First-principles data

- Sr2TiSnO6 (P4/m, no. 83), biaxial ε∥ = -1.5%, (110) plane: DFT (PBE) reciprocal of the direction-averaged inverse hole effective mass 1.134 m₀, E_strained − E_unstrained 6.463 meV atom⁻¹, mean biaxial stress (tension positive) -5.195 GPa
- BaBi2Pb (P4/mmm): PET-OMat-S (machine-learned potential) (remark: without LO-TO splitting) ω_max(Γ) 105 cm⁻¹
- wurtzite cadmium telluride, at a pressure of 0.5 GPa: HSE06@PBE calculated Eg (direct) 1.343 eV [observed: CdTe (P63mc): band gap 1.47 eV (film, UV-Vis absorption)]
- TiO2-II (Pbcn), -1.5% uniaxial strain along [001]: rigid-ion Morse (force field) V/N 10.4 Å3/atom [observed: unstrained TiO2 (P42/mnm): volume 10.39 Å³/atom (300 K, diffraction)]
- RbV2O5 (Pmmn): DFT (PBEsol) magnetic moment 0.12 μ_B/atom
- lead selenide, 2D slab, biaxially strained in plane by -2%: DFT (PBEsol) ionization potential 4.14 eV
- orthorhombic perovskite BTO: B3LYP calculated electronic band gap 4.02 eV [observed: BaTiO3 (tetragonal, P4mm): band gap 3.2 eV (approximate)]
- SrZn2 (Cmmm): PBE+D3(BJ) calculated electronic band gap 0.00 eV